Crystal  Space group  System  Method  Remark  Result  measured
monoclinic GaAl4BP6  Cm, No. 8  uniaxial strain ε = +3% along [010]  MACE-MPA-0 (machine-learned potential)  -  volume 19.6 Å³ per atom  -
rhombohedral CAl4Br6O  R3m, No. 160  -  HSEsol  -  calculated band gap 2.84 eV  -
α-CF4  C2/c, No. 15  -  PET-MAD-S 1.6+D3(BJ) (machine-learned potential)  -  volume 11.9 Å³ per atom  volume = 13.32 Å³/atom (diffraction)
orthorhombic Ho5Fe2C7  Cmmm, No. 65  -  GGA-PBE  -  formation energy -0.26 eV per atom  -
monoclinic Ir6Pt  C2/m, No. 12  -  r²SCAN  -  bulk modulus 361 GPa  -
tetragonal Ir2NiCuAl2  P4mm, No. 99  -  GGA-PBEsol  -  calculated band gap 0.00 eV  -
trigonal Hg3Mg3SSe5  P3m1, No. 156  -  HSEsol  -  calculated band gap 0.74 eV  -
orthorhombic Ni3Fe  Pmmn, No. 59  (001)-plane biaxial strain: -1%  GGA-PBEsol  -  calculated band gap 0.00 eV  -
tetragonal SiI4  I-42m, No. 121  -  PBEsol+D3  -  calculated smallest direct gap 2.614 eV  -
trigonal Au5Ag4Sb  P3m1, No. 156  -  r²SCAN  -  lattice constant a 4.544 Å; lattice constant c 11.47 Å; density 12.45 g/cm³; mean distance to the nearest neighbour 2.753 Å; shortest distance from Sb to its first shell of neighbours 2.805 Å; longest distance from Sb to its first shell of neighbours 3.296 Å  -
zinc-blende MnTe  -  -  MACE-MPA-0 (machine-learned potential)  not the ground state  volume 33.1 Å³ per atom  MnTe (P63/mmc): volume = 25.70 Å³/atom (300 K, diffraction)
orthorhombic Zr3CoPd2Ge3  Amm2, No. 38  -  r²SCAN  -  calculated band gap 0.00 eV  -
orthorhombic Sr2Pd3Ag4  Fmmm, No. 69  -  LDA  doubtful: it includes the strain energy of another functional's geometry  formation energy -0.38 eV per atom  -
cubic double perovskite Sr2CrReO6  -  -  r²SCAN  doubtful  magnetic moment 0.10 μB per atom  Sr2CrReO6 (Fm-3m): saturation moment per atom = 0.129 μB (film, magnetometry)
tetragonal FeNi4Zn2Sn  P4/mmm, No. 123  -  MACE-MPA-0 (machine-learned potential)  not the ground state; doubtful: it relaxed to a cell whose proportions differ from the given one's by over 8%  lowest optical phonon at the zone centre (negative if imaginary) 111.4 cm⁻¹  -
TiNb4  I4/m  -  HSE  -  density of states within about 0.2 eV of the Fermi level 1.204 states/eV per atom  -
orthorhombic Na4C4P3N  Amm2, No. 38  -  GGA-PBEsol  -  formation energy 0.52 eV per atom  -
tetragonal W4Ag  I4/m, No. 87  -  BEEF-vdW  -  volume 16.6 Å³ per atom  -
Bi2Y2Te3S3  Pm  -  r2SCAN+rVV10  -  electron effective mass 0.42 electron masses  -
monoclinic FeI3  C2/m, No. 12  -  r2SCAN+rVV10  -  calculated band gap 0.55 eV  -
triclinic AgSnCl3  P1, No. 1  -  GGA-PBEsol  -  lowest optical phonon at the zone centre (negative if imaginary) 30.03 cm⁻¹; mean electronic relative permittivity 3.943; long-wavelength refractive index (mean over directions) 1.986  -
stannite Cu2HgSnSe4  -  (001)-plane biaxial strain: +1%  GGA-PBEsol  -  volume 24.4 Å³ per atom  unstrained Cu2HgSnSe4 (I-42m): volume = 24.25 Å³/atom (diffraction)
rhombohedral Lu6MoO12  -  -  HSE06+BSE  doubtful  binding energy of the lowest direct exciton 0.919 eV; energy of the lowest bright exciton 3.123 eV; refractive index at 589 nm with excitons 2.189  -
rhombohedral Ba2SrRu3O9  R-3m, No. 166  -  v2-sregTM  -  density of states within about 0.4 eV of the Fermi level 0.603 states/eV per atom  -
ThSi2-type YSi2  I41/amd  -  PET-OMat-S (machine-learned potential)  -  volume 19.3 Å³ per atom  YSi2 (P6/mmm): volume = 17.53 Å³/atom (diffraction)
zinc-blende Si0.5Sn0.5  -  (111) in-plane biaxial strain of +1.5%, no out-of-plane cell relaxation  rMS-RPBEl  -  electron effective mass 0.14 electron masses  -
higher manganese silicide Mn4Si7  -  uniaxial strain ε = -1.6% along [001]  AM05  -  hole mass (harmonic mean over directions) 1.796 m_e  -
orthorhombic ScMnPb  Pnma, No. 62  -  PET-OMat-S (machine-learned potential)  -  shear modulus (Hill average) 28.04 GPa; Young's modulus (Hill average) 72.97 GPa; Poisson's ratio (Hill average) 0.301; longitudinal speed of sound in a polycrystal 3.533 km/s; transverse speed of sound in a polycrystal 1.884 km/s; elastic Debye temperature 225.3 K  -
Mo2As3  C2/m  +2% uniaxial strain along [001]  rMS-RPBEl  -  density of states within about 0.2 eV of the Fermi level 0.376 states/eV per atom  -
zinc-blende ZnSe  F-43m, No. 216  initial structure: R3m  PBEsol+SOC  -  calculated smallest direct gap 1.048 eV  band gap = 2.67 eV (cubic, 300 K)
orthorhombic PtS2  Pnnm, No. 58  -  PET-OMat-S (machine-learned potential)  -  volume 18.2 Å³ per atom  PtS2 (P-3m1): volume = 18.26 Å³/atom (diffraction)
trigonal Ge3S4Te2  P3m1, No. 156  (0001) in-plane biaxial strain of +1%, no out-of-plane cell relaxation  r2SCAN+D3(BJ)  -  density of states within about 0.2 eV of the Fermi level 0.499 states/eV per atom; energy relative to the unstrained cell 2.244 meV/atom; mean in-plane stress, positive in tension 1.631 GPa  -